Calculated properties

SbO₂ (Fd3̄m, cubic); r²SCAN+rVV10; current spin polarization P (majority minus minority) 0.00 %; root mean square Fermi velocity 0.89 10⁵ m/s; minimum directional plasma frequency 0.48 eV; ρ × λ 203.5 10⁻¹⁶ Ω m²; ρ0λ along the optimal transport axis 203.5 10⁻¹⁶ Ω m²; ρλ along the worst axis 203.5 10⁻¹⁶ Ω m²
Gd₅Ru₂O₁₂ (C2/m, monoclinic); r²SCAN; E_f -2.93 eV per atom
Sm6Ni15Sb10 (P63/m); r²SCAN+rVV10; bulk modulus K 123 GPa
AgP3 (I-42d), (112) surface; r²SCAN (remark: may be polar); surface energy σ 0.59 J m⁻²
Ba3Fe3TaSi2O14 (P321), temperature: 300; Boltzmann equation in PET-OMat, on a structure that the potential relaxed and DFT didn't (remark: without scattering by spins); average lattice thermal conductivity at room temperature from the Boltzmann transport equation with a machine-learned potential 1.62 W m-1 K-1; maximum directional lattice thermal conductivity κ_lat at room temperature (BTE with MLIP force constants) 2.23 W m-1 K-1; lattice thermal conductivity along the least conductive direction at room temperature (BTE, machine-learned potential) 1.32 W m-1 K-1; ratio of κL along the most conductive direction to that along the least conductive at room temperature (Boltzmann transport, ML interatomic potential) 1.69; MLIP-BTE average κ_lat at room temperature with no isotope scattering 1.63 W m-1 K-1; BTE-calculated a-axis lattice thermal conductivity κL at room temperature using a machine learning potential (MLP) 1.32 W m-1 K-1
BePo (P6₃mc, hexagonal), temperature: 900, bands: hse06, carriers: electrons, doping: 19; r²SCAN's bands fitted to HSE06's (with spin-orbit coupling); SOC-included HSE06 gap of the input bands 1.52 eV
Mn2GaAlSi2 (P4mm); HSEsol; optical permittivity ε_opt 17.41; lowest zone-centre optical mode frequency 159 cm^-1; highest phonon frequency at Γ with the non-analytical term correction 534 cm^-1
CaIn₂N₂ (R3̄m, rhombohedral); r²SCAN+rVV10; E_f -0.63 eV per atom
ZnAlSbTe (Pmn2₁, orthorhombic), wavelength: 248; HSE06 with independent particles; HSE06 absorption coefficient at 248 nm 152.20 per μm; HSE06 high-frequency dielectric constant in the independent-particle approximation 8.20
CuAuSiSe₃ (Cc, monoclinic); r²SCAN+rVV10; volume per atom 21.8 Å³ per atom
Ag₃AsO₄ (P4̄3n, cubic); r²SCAN; E_f -0.74 eV per atom [measured: formation enthalpy -634 kJ/mol, or -0.821 eV per atom (at 298 K)]
HgCdGeS₄ (I4̄, tetragonal); r²SCAN+rVV10; shear modulus 19 GPa; modulus of elasticity in tension 50 GPa
chalcopyrite MgSiAs₂; HSE; volume per atom 23.4 Å³ per atom
NbMo₂C₂(011̄8) surface (R3̄m, rhombohedral); r²SCAN; work function 3.91 eV
FeAl (P213); revTPSS; total magnetic moment per atom 0.93 μB per atom
Cs4Zn2SnGeTe8 (Cc); r²SCAN+rVV10; total magnetic moment per atom 0.00 μB per atom
TlBiO₂ (Pbcm, orthorhombic); Meep, on r²SCAN with the gap of HSE06; 248 nm extinction ratio as a wire-grid polarizer 39.8 dB; pass-axis transmittance of the wire grid at 248 nm 43 %
CuBe₆AlSe₈ (P4̄2m, tetragonal); HSE; total magnetic moment per atom 0.00 μB per atom
Ca₂IrNbO₆ (P2₁/c, monoclinic); r²SCAN with independent particles and HSE06's gap, where absorption reaches 1 per μm; optical absorption edge taken at α = 1 μm⁻¹ 2.69 eV
CdCr₂Te₄ (Fd3̄m, cubic); r²SCAN; bulk modulus K 54 GPa
Ba₇Cd₂Zn₄Hf₄O₂₁ (Cm, monoclinic); r²SCAN; total magnetic moment per atom 0.00 μB per atom
NaAsN₂ (I4̄2d, tetragonal); r²SCAN+rVV10; volume per atom 12.4 Å³ per atom
Rh₂WO₆ (Pbcn, orthorhombic); r²SCAN+U with the gap of HSE06, with independent particles; Im(ñ) of the film at 365 nm 1.71; film RI at 365 nm 3.24
NaLa₂AuO₆ (P2₁/c, monoclinic); r²SCAN; shear modulus 51 GPa; modulus of elasticity in tension 133 GPa
Fe₃GePo₂ (P6₃/mmc, hexagonal); r²SCAN; volume per atom 21.1 Å³ per atom
CsZn₂As₂ (I4/mmm, tetragonal); r²SCAN; electrical resistivity due to phonon scattering at room temperature along the least resistive direction 21.80 μΩ·cm; ratio of the largest to the smallest principal resistivity 17.34; ρph(77 K) from Ziman's formula with r2SCAN 6.28 μΩ·cm; r2SCAN phonon-limited TCR at room temperature 0.348 % per K; electron transport lifetime τtr at room temperature (Drude model, r2SCAN) 12.2 fs; ħω_p (r²SCAN) 3.55 eV
LiY2Mg2AlB12 (Pmm2); r²SCAN; total magnetic moment per atom 0.00 μB per atom
LiAlO2 (P41212); r²SCAN; computed minimum direct band gap 5.50 eV
LiBe3Al4B4 (P-43m); r²SCAN; total magnetic moment per atom 0.00 μB per atom
SrFeO₄ (I4₁/a, tetragonal); r²SCAN+U; maximum magnetic moment on an individual atom 1.43 μ_B; saturation magnetization 0.00 T; energy by which FM order is favored over the best competing order -7 meV per magnetic atom
NaAg₇Ta₈O₂₄ (R3, rhombohedral); r²SCAN; crystallographic density Dx 8.97 g/cm^3; energy relative to competing phases 1 meV per atom; cohesive energy per atom 6.14 eV per atom
Ga₇AlSb₄As₄ (P4̄2m, tetragonal); r²SCAN+rVV10; bulk modulus K 64 GPa